DFT results

rhombohedral GaAl3O6 (R3) was studied in HSE, where its calculated band-gap energy equals 6.84 eV. When GaAl3O6 (alloy, R-3c) is measured, the band gap is 7.88 eV (film, XPS energy-loss onset).
ScIr4In4 (P-3m1) was studied in r²SCAN, where its calculated band-gap energy equals 0.00 eV.
α-Al2O3 (R-3c) was studied in DD-r2SCANH, where its calculated band-gap energy equals 10.24 eV. Experimentally, Al2O3 (R-3c) has a band gap of 8.8 eV (α, 300 K).
Within HSE, triclinic Na4MgHgF8 (P-1) is found to have a calculated band-gap energy of 5.15 eV.
Ca3GeO4Cl2 (Pnma) was studied in DD-r2SCANH with spin-orbit coupling, where its calculated band-gap energy equals 7.66 eV.
trigonal CsInZr2O6 (P-31m) was studied in HSE, where its calculated band-gap energy equals 5.44 eV.
RaCuN (P4/mmm) was studied in r2SCAN+rVV10, where its calculated band-gap energy equals 0.00 eV.
Within r²SCAN, hexagonal BaYSi4N7 (P63mc) is found to have a calculated band-gap energy of 3.45 eV. In experiments on it, the optical gap is 4.9 eV (for creating an exciton, at an unstated temperature, by diffuse reflectance).